Calculated properties

At the r2SCAN+U shifted to the HSE06 gap level, the tantalum niobium vanadium oxide TaNbV2O6 in R3 shows a theoretical optical absorption onset relative to Eg of 0.17 eV, an absorption threshold for vertical transitions at α = 10 μm⁻¹ of 1.78 eV, an α at 589 nm (direct transitions only) of 7.6 per μm and a limiting efficiency of a 0.5-micrometre-thick solar cell based on the direct absorption spectrum of 27.4 %.

At the r2SCAN+rVV10 level, C12H8N2O4Zn in Fdd2 shows an electron effective mass along the a axis of 10 m₀, a me* along c of 15 m₀ and a me* along b of 32 m₀.

According to r²SCAN, the Pd-Ag-Au compound PdAg5Au6 in C2/m has an interband imaginary permittivity ε″ at 0.5 eV of 32, an interband imaginary permittivity ε″ at 0.75 eV of 27, an interband imaginary permittivity ε″ at 1 eV of 10, an interband imaginary permittivity ε″ at 1.25 eV of 4.8, an interband imaginary permittivity ε″ at 1.5 eV of 4.2 and an interband imaginary permittivity ε″ at 2 eV of 5.4.

According to r²SCAN, the Zr-Ru-Ga compound Zr2RuGa8 in P4/mmm has a wavelength of the reflectance dip of 530 nm and a reflectance at the dip of 49 %.

At the r²SCAN level, TmNiAl in P-62m shows an unscreened plasma frequency of 4.28 eV, a Fermi velocity vF (rms) of 4.18 ×10⁵ m/s, a λ × ρ0 of 12.1 ×10⁻¹⁶ Ω m², a minimum plasma frequency of 3.51 eV, a max. plasma freq. of 5.51 eV and a resistivity × MFP along the best axis of 7.63 ×10⁻¹⁶ Ω m².

According to r²SCAN, the calcium palladium scandium oxide Ca2PdScO6 in P21/c has a magnetic moment at the Pd site of 0.28 Bohr magnetons.

According to r²SCAN, Sc2HfFe in Pnma has an unsigned on-site spin magnetic moment (Fe, w/ SOC) of 1.58 Bohr magnetons.

According to r²SCAN, the Mn-Au compound MnAu4 in I4/m has an unscreened plasma frequency of 7.01 eV, a Fermi velocity vF (rms) of 10.6 ×10⁵ m/s, a λ × ρ0 of 11.2 ×10⁻¹⁶ Ω m², a minimum plasma frequency of 6.82 eV, a max. plasma freq. of 7.10 eV and a resistivity × MFP along the best axis of 11.0 ×10⁻¹⁶ Ω m².

According to r²SCAN, TbDyCu2O2Se2 in P4mm has a Vzz(Cu) of -0.57 ×10²¹ V/m², a (Vxx − Vyy)/Vzz at the Cu site of 0.32, a modulus of the copper nuclear quadrupole coupling e²Qq/h of 3.01 MHz, a highest ν_NQR(Cu) of 1.53 MHz, a Vzz(O) of 0.88 ×10²¹ V/m² and a (Vxx − Vyy)/Vzz at the O site of 0.15.

At the r²SCAN level, the Mg-Ti compound MgTi in Cmme shows a C11 of 83.9 GPa, a C12 of 85.2 GPa, a C13 of 34.8 GPa, a C22 of 85.0 GPa, a C23 of 33.1 GPa and a C33 of 130 GPa.

According to r2SCAN+rVV10, the strontium calcium gold nitride Sr2CaAuN in P4/mmm has an interband imaginary permittivity ε″ at 0.5 eV of 69, an interband imaginary permittivity ε″ at 0.75 eV of 18, an interband imaginary permittivity ε″ at 1 eV of 8.2, an interband imaginary permittivity ε″ at 1.25 eV of 4.6, an interband imaginary permittivity ε″ at 1.5 eV of 3.3 and an interband imaginary permittivity ε″ at 2 eV of 3.1.

At the r²SCAN level, the calcium rhodium iridium nitride Ca2RhIrN2 in Pmmm shows a formation enthalpy of -0.74 eV atom⁻¹.

According to HSE, CsKPb2Cl6 in R3 has a theoretical electronic band gap of 3.57 eV.

At the r²SCAN level, the lead titanium oxide PbTiO3 in R-3 shows a formation enthalpy of -2.52 eV atom⁻¹. Measurements on PbTiO3 (P4mm) find a formation enthalpy of -1191 kJ/mol, or -2.468 eV/atom (single crystal, 298 K, Knudsen effusion mass spectrometry with DSC heat capacities).

At the HSE level, the magnesium manganese oxide MgMn4O8 in Pm shows a theoretical minimum direct energy gap of 2.71 eV.

According to r2SCAN+rVV10 shifted to the HSE06 gap, Cs2CdSnTe4 in I-42m has a theoretical optical absorption onset relative to Eg of 0.73 eV, an absorption threshold for vertical transitions at α = 10 μm⁻¹ of 2.53 eV, an α at 589 nm (direct transitions only) of 0.00 per μm and a limiting efficiency of a 0.5-micrometre-thick solar cell based on the direct absorption spectrum of 10.5 %.